{"formula": "HfSSe", "sg": "P3m1", "xc": "PW91", "computed minimum direct band gap [eV]": 1.646}
{"formula": "tetragonal BeCdSn₂P₄", "sg": "I4̄, #82", "xc": "HSE06@PBE", "computed minimum direct band gap [eV]": 1.526}
{"formula": "NaLuO2", "sg": "I41/amd", "case": "(001) surface, 10.1 Å film", "xc": "PBE0@PBE", "computed minimum direct band gap [eV]": 5.176}
{"formula": "AgCuIn2S4", "sg": "I-4", "case": "(100) surface, 11.2 Å film", "xc": "HSE06 hybrid DFT", "computed minimum direct band gap [eV]": 1.900}
{"formula": "gamma-Y₂Si₂O₇", "case": "(0 1 0) surface plane, film 5.4 angstroms in thickness", "xc": "GLLB-SC", "computed minimum direct band gap [eV]": 8.109}
{"formula": "monoclinic MgBe₃O₄", "sg": "Cm, #8", "case": "(0 1 0) surface plane, film 5.7 angstroms in thickness", "xc": "PBE0@PBE", "computed minimum direct band gap [eV]": 6.486}
{"formula": "LiGaTe2", "case": "(11-20) film, about 11 Å thick (on the ordered crystal's own axes), with Se for the outermost Te", "xc": "HSEsol", "computed minimum direct band gap [eV]": 1.428}
{"formula": "orthorhombic SrCaSi", "sg": "Pnma, #62", "xc": "GGA-PBEsol", "computed minimum direct band gap [eV]": 0.378}
{"formula": "orthorhombic ZnGeN₂", "sg": "Pna2₁, #33", "xc": "GGA-PBEsol", "computed minimum direct band gap [eV]": 1.783, "experiment": "band gap 3.4 eV (photoluminescence)"}
{"formula": "YTaO4", "sg": "P2/c", "xc": "PBE0@PBE", "computed minimum direct band gap [eV]": 7.212, "experiment": "YTaO4 (C2/c): band gap 5.0 eV (transmittance)"}
{"formula": "monoclinic ordered Al₀.₂₅Ga₀.₇₅As", "sg": "Cm, #8", "case": "(0 1 0) surface plane, film 9.9 angstroms in thickness", "xc": "GGA-PBEsol", "computed minimum direct band gap [eV]": 1.538, "experiment": "Al0.25Ga0.75As (alloy, F-43m): band gap 1.81 eV (film, 300 K, direct, reflectivity)"}
{"formula": "monoclinic SnSSe", "sg": "Cm, #8", "xc": "HSE06 hybrid DFT", "remark": "doubtful: the k-points may have missed a band edge, or a crossing of bands", "computed minimum direct band gap [eV]": 1.582}
{"formula": "trirutile-type MgBi₂O₆", "xc": "r2SCAN0", "computed minimum direct band gap [eV]": 2.086, "experiment": "band gap 1.8 eV (powder, optical band gap)"}
{"formula": "hexagonal ordered Ge₀.₇₅Si₀.₂₅", "sg": "P6₃mc, #186", "xc": "r2SCAN+rVV10", "computed minimum direct band gap [eV]": 0.372}
{"formula": "monoclinic ordered Cd₀.₅Zn₀.₅Se₀.₇₅Te₀.₂₅", "sg": "Cm, #8", "case": "(0 1 0) surface plane, film 4.2 angstroms in thickness", "xc": "PBE+D3", "computed minimum direct band gap [eV]": 2.462}
{"formula": "CsI", "sg": "Fm-3m", "case": "(001) surface, 11.5 Å film", "xc": "GGA-PBE", "computed minimum direct band gap [eV]": 3.846, "experiment": "bulk CsI (Pm-3m): band gap 6.2 eV"}
{"formula": "monoclinic ordered SnS₁.₂₅Se₀.₇₅", "sg": "Pm, #6", "case": "atomically thin sheet, 2 ML", "xc": "DFT-LDA", "computed minimum direct band gap [eV]": 0.825, "experiment": "bulk SnS1.25Se0.75 (alloy, P-3m1): optical gap 1.71 eV (300 K, piezoreflectance)"}
{"formula": "monoclinic ordered Sn₀.₅Ge₀.₅S", "sg": "P2₁/m, #11", "case": "atomically thin sheet, layer count 1", "xc": "HSE06@PBE", "computed minimum direct band gap [eV]": 2.018}
{"formula": "MgZn3O4", "sg": "Cm", "case": "(010) surface, 4.9 Å film", "xc": "DFT-LDA", "computed minimum direct band gap [eV]": 1.829, "experiment": "MgZn3O4 (alloy, P63mc): band gap 3.83 eV (film, optical absorption)"}
{"formula": "cubic diamond (C)", "case": "(1 1 0) surface plane, H-terminated 3.8 Å slab", "xc": "RPBE", "remark": "doubtful", "computed minimum direct band gap [eV]": 3.928, "experiment": "bulk C (Fd-3m): smallest direct gap 7.3 eV (ultraviolet reflectance with Kramers-Kronig analysis)"}
{"formula": "monoclinic ordered Zr₀.₅Ti₀.₅O₂", "sg": "P2₁/m, #11", "case": "(0 1 0) surface plane, film 7.7 angstroms in thickness", "xc": "HSEsol", "computed minimum direct band gap [eV]": 5.373, "experiment": "bulk Zr0.5Ti0.5O2 (alloy, Pbcn): band gap 3.65 eV (diffuse reflectance at room temperature)"}
{"formula": "trigonal AlBN₂", "sg": "P3m1, #156", "case": "(112̄0) surface plane, film 7.1 angstroms in thickness", "xc": "HSE06 hybrid DFT", "computed minimum direct band gap [eV]": 3.639}
{"formula": "chalcopyrite AgInSe2", "sg": "I-42d", "xc": "HSEsol", "computed minimum direct band gap [eV]": 0.815, "experiment": "band gap 1.18 eV"}
{"formula": "monoclinic ordered SnS₁.₅Se₀.₅", "sg": "Cm, #8", "case": "atomically thin sheet, 2 ML", "xc": "HSE06@PBE", "computed minimum direct band gap [eV]": 1.827}
{"formula": "rhombohedral AlInO₃", "sg": "R3c, #161", "case": "(112̄0) surface plane, film 10.3 angstroms in thickness", "xc": "HSE06@PBE", "computed minimum direct band gap [eV]": 3.374}
{"formula": "CaGa2GeTe", "sg": "P63mc", "case": "(11-20) surface, 4.2 Å film", "xc": "GGA-PBE", "computed minimum direct band gap [eV]": 0.665}
{"formula": "monoclinic BiSb₃Se₂Te₄", "sg": "Cm, #8", "xc": "HSE06 hybrid DFT", "remark": "doubtful: the gap is so narrow that the bands may be crossed or inverted", "computed minimum direct band gap [eV]": 0.035}
{"formula": "alpha-TeI", "sg": "P1̄, #2", "xc": "PBE0@PBE", "computed minimum direct band gap [eV]": 1.841, "experiment": "band gap 1.32 eV (α, single crystal, 300 K, direct, optical absorption)"}
{"formula": "rhombohedral GeSiCSn", "sg": "R3m, #160", "case": "(112̄0) surface plane, film 7.5 angstroms in thickness", "xc": "BLYP", "computed minimum direct band gap [eV]": 0.287}
{"formula": "orthorhombic In₂GaAs₂Sb", "sg": "Imm2, #44", "case": "(1 0 0) surface plane, film 6.5 angstroms in thickness", "xc": "GGA-PBEsol", "computed minimum direct band gap [eV]": 0.713}
{"formula": "GeBi2Te4", "sg": "R3m", "xc": "HSE06 hybrid DFT", "remark": "doubtful: the step to a band edge, which was taken from another method's bands, may not hold here", "computed minimum direct band gap [eV]": 0.429, "experiment": "GeBi2Te4 (R-3m): band gap 0.23 eV"}
{"formula": "rhombohedral KO₃Br", "sg": "R3m, #160", "case": "(112̄0) surface plane, film 8.9 angstroms in thickness", "xc": "r2SCAN+D3(BJ)-ATM", "computed minimum direct band gap [eV]": 4.734}